We ran PET-MAD-S 1.6+D3(BJ) (machine-learned potential) on TiSiC2 (space group R3m) (-1% biaxial strain in the (0001) plane) and found that its volume per atom is 11.4 Å³ per atom. We ran PET-OMAD-S (machine-learned potential) on Al<sub>3</sub>Ga<sub>3</sub>In<sub>2</sub>N<sub>8</sub> (space group Pm) (-0.5% biaxial strain parallel to (001)) and found that its volume per atom is 11.9 Å³ per atom. When PbCuLa (space group P6<sub>3</sub>/mmc) is calculated with MACE-MPA-0 (machine-learned potential), the volume per atom is 25.7 Å³ per atom. We ran PET-MAD-S 1.6 (machine-learned potential) on BaSrTa2O6 (space group P4/mmm) and found that its volume per atom is 13.3 Å³ per atom. We ran LDA on GaBP<sub>2</sub> (space group P-4m2) and found that its volume per atom is 15.4 Å³ per atom. We ran PET-OMat-S (machine-learned potential) on SrTiNi2Sb2 (space group R3m) and found that its volume per atom is 21.6 Å³ per atom. When bcc Co is calculated with PET-OMat-S (machine-learned potential), the volume per atom is 11.0 Å³ per atom. In the lab, Co (Fm-3m) shows a volume of 11.13 Å³/atom (diffraction). When beta-GaSe is calculated with r2SCAN+D3(BJ), the volume per atom is 24.5 Å³ per atom. As measured, GaSe (P63/mmc) has a volume of 24.13 Å³/atom (diffraction).